Calculated properties

When PaRuSi2 [#63] is calculated with DFT (r2SCAN), the calculated band gap Eg is 0.0 eV.
When thallium ejected from its lattice site in InP under an applied strain of −1.5% is calculated with VASP (LDA), the TDE is 11.0 eV, the activation barrier for pair recombination is 0.405 eV and the defect-pair relaxation volume V_rel is -15.3 Å³.
When Ir3Ti (L12) at Ti richness 0.5 is calculated with Quantum ESPRESSO (PBE, unrelaxed), the γ_avg is 2.74 J/m², the fractional area of the dominant facet family is 56.7 % and the WF spread is 361 meV.
We ran DFT (r2SCAN) on Ca4CdO5 [I4/m] and found that its ionisation energy of a hydrogen-like donor is 36.65 meV, its orbit radius of a donor electron in the hydrogenic model is 13.2 Å and its static relative permittivity εr screening a point charge is 14.6.
We ran DFT (r2SCAN) on GaPt2SbZr2 [#115] and found that its magnetization M is 0.0 μ_B/atom.
We ran DFT (r2SCAN) on Ti3Nb2Ge3 [P3] (remark: the magnetic order is undecided) and found that its magnetization M is 0.1 μ_B/atom.
When GaN: GaN with 1 C and 1 O added, and 1 N removed, in charge state +2, structure 031a81 is calculated with our DFT code (PBEsol), the energy relative to the initial configuration is -4.56 eV.
When V3Cu11Sb2 [P4mm] is calculated with the learned potential PET-OMATPES, at its own relaxed structure and not DFT's, the volume after relaxation with a machine learning potential is 13.10 Å3/atom, the formation energy from a machine learning potential at its own optimized geometries is 0.028 eV per atom and the MLIP energy above competing phases (MLIP-relaxed structures) is 101 meV per atom.
We ran TASK on K2NiF4-type CdCl4Cs2 [#139] and found that its calculated band gap Eg is 4.9 eV. Measurements on CdCl4Cs2 (Ruddlesden-Popper n=1, I4/mmm) find an optical gap of 4.91 eV (nanostructure, 11 nm, diffuse reflectance UV-vis).
We ran r2SCAN+rVV10 on ordered Li2Hg0.25Cd0.75Cl4 [#6] and found that its ΔHf is -1.7 eV per atom.
We ran DFT (r2SCAN) on LiSe5Zr4 [#160] and found that its magnetization M is 0.0 μ_B/atom.
When Au2CrO6 [Ccce] is calculated with r2SCAN+U, the cell volume per atom is 14 Å3/atom.
When H2HfO6P2 [#147] is calculated with DD-r2SCANH with spin-orbit coupling, the calculated band gap Eg is 9.0 eV.
We ran r2SCAN+rVV10 on Be3O4Ra [#1] and found that its cell volume per atom is 12 Å3/atom.
We ran DFT (r2SCAN) on Cd2K2O3 [#14] and found that its density is 4.58 g/cm3, its energy above the lowest-energy combination of other phases is 0 meV per atom and its atomisation energy per atom is 3.05 eV per atom.
When UAl3Si [P2/m] is calculated with DFT (r2SCAN), the density is 6.30 g/cm3, the atomisation energy per atom is 4.35 eV per atom and the density of states at the Fermi energy is 0.511 per eV per atom.